B4CoIr10Mg4Ni in P4/m, tetragonal, -3.6% isotropic strain within the (001) plane by r2SCAN -> computed Eg 0.00 eV
ordered InGa0.5Al0.5O3 in P-6m2, hexagonal, -2.25% biaxial strain in (0001), no Poisson relaxation by PBE0@PBE -> computed Eg 4.26 eV
PbS2Se2Sn3, two-dimensional crystal by HSE06 -> computed Eg 1.68 eV
Ge2Ni2Sr in I4/mmm, tetragonal by WC -> computed Eg 0.00 eV [experiment: band gap = 0 eV (ThCr2Si2 type, a metal, no gap)]
thortveitite-type O7V2Zn2, in the unit cell of Zn2As2O7 by PBEsol -> computed Eg 2.23 eV
CW in P63mc, hexagonal, +3.6% biaxial strain in (0001), no Poisson relaxation by PBE -> computed Eg 0.00 eV [experiment: unstrained CW (P-6m2): band gap = 0 eV (a metal, no gap)]
NTe3Zn in C2/m, monoclinic by vdW-DF-cx -> computed Eg 0.00 eV
ReSSe in P-6m2 by r2SCAN -> computed Eg 0.00 eV [experiment: ReSSe (alloy, P-1): optical gap = 1.39 eV (exciton peak in optical absorption)]
ordered W0.5Mo0.5SSe in Cm, monoclinic, +0.75% isotropic strain within the (100) plane by GFN1-xTB (tight binding) (remark: doubtful: it relaxed to a cell whose proportions differ from the given one's by over 8%) -> computed Eg 1.18 eV [experiment: W0.5Mo0.5SSe (alloy, P63/mmc): optical gap = 1.74 eV (nanostructure, UV-Vis absorbance)]
SSeW in P-3m1, trigonal by HSE06@PBE -> computed Eg 1.16 eV [experiment: SSeW (P3m1): optical gap = 1.84 eV (film, 1 layer, photoluminescence band centre)]
GeMgO2 in P4mm, tetragonal by HSE06@PBE -> computed Eg 2.26 eV
B4N3P in Cm, monoclinic, applied [010]–[100] shear of +3.6% by PBE0@PBE -> computed Eg 2.96 eV
FeSTe in Pmn21, orthorhombic, applied [001]–[100] shear of +2.25% by GW (G0W0 from PBE) -> computed Eg 0.70 eV
ordered In0.6Ga0.4Sb0.4As0.6 in R3m, rhombohedral by revPBE+D3(BJ) -> computed Eg 0.00 eV
ordered CaAl0.25Ga0.75SiH in P3m1, trigonal by PBE (remark: doubtful: the gap is so narrow that the bands may be crossed or inverted) -> computed Eg 0.10 eV
AgCuNi4Sn2 in R-3m, rhombohedral, -1.6% isotropic strain within the (0001) plane by LDA -> computed Eg 0.00 eV
GePSbZn2 in P4mm, tetragonal, at 1.5 GPa by vdW-DF-cx -> computed Eg 0.00 eV
L12 InLa3 in Pm-3m, cubic, +2% biaxial strain in (110), no Poisson relaxation by r2SCAN -> computed Eg 0.00 eV [experiment: unstrained InLa3 (Pm-3m): band gap = 0 eV (a metal, no gap)]
ordered Ba0.5Sr0.5TiO3 in Fm-3m, cubic by PBE -> computed Eg 1.91 eV [experiment: Ba0.5Sr0.5TiO3 (alloy, Pm-3m): optical gap = 3.96 eV (film)]
PbHgSTe in R3m by PBEsol0 -> computed Eg 0.68 eV
CSi in P63mc, hexagonal by r²SCAN+rVV10 -> computed Eg 2.32 eV [experiment: CSi (3C): band gap = 2.3 eV (indirect; same value listed for 0 K and room temperature)]
t-Se, +0.5% isotropic strain within the (0001) plane by PBE+D3 -> computed Eg 0.66 eV [experiment: unstrained Se (P3121): band gap = 1.8 eV (298 K)]
A15 GaMo3 in Pm-3n, cubic, +2% isotropic strain within the (001) plane by LDA -> computed Eg 0.00 eV [experiment: unstrained GaMo3 (A15, Pm-3n): band gap = 0 eV (a metal, no gap)]
sinoite (N2OSi2), +3% biaxial strain in (100), no Poisson relaxation by PBEsol -> computed Eg 4.49 eV
ordered Hf0.25Zr0.75O2 in P-4m2, tetragonal, under uniaxial strain of -2.4% in the [001] direction by PBE -> computed Eg 3.90 eV
GaLiP2Sr in I-4m2, tetragonal by GW (G0W0 from PBE) -> computed Eg 1.23 eV
CoO6TiY2 in Fm-3m, cubic by PBEsol -> computed Eg 0.00 eV
ordered Mg0.5Zn0.5O in Cmmm, orthorhombic, +1.6% isotropic strain within the (001) plane by HSE06@PBE -> computed Eg 3.64 eV [experiment: Mg0.5Zn0.5O (alloy, P63mc): band gap = 4.5 eV (film)]
FeNi in R-3m, rhombohedral, under uniaxial strain of -2% in the [11-20] direction by PBEsol -> computed Eg 0.00 eV
C4NbTi3 in P-43m, cubic, under uniaxial strain of +1% in the [110] direction by LDA -> computed Eg 0.00 eV
cubic S2Ti in Fd-3m, cubic by GFN1-xTB (tight binding) -> computed Eg 0.28 eV [experiment: S2Ti (P-3m1): band gap = 0.3 eV (give or take 0.1, an indirect gap, at an unstated temperature, by angle-resolved photoemission, on a nearly stoichiometric sample)]
CuLaOSe in P4/nmm, tetragonal, +2% biaxial strain in (110), no Poisson relaxation by PBEsol -> computed Eg 1.21 eV [experiment: unstrained CuLaOSe (P4/nmm): band gap = 2.82 eV]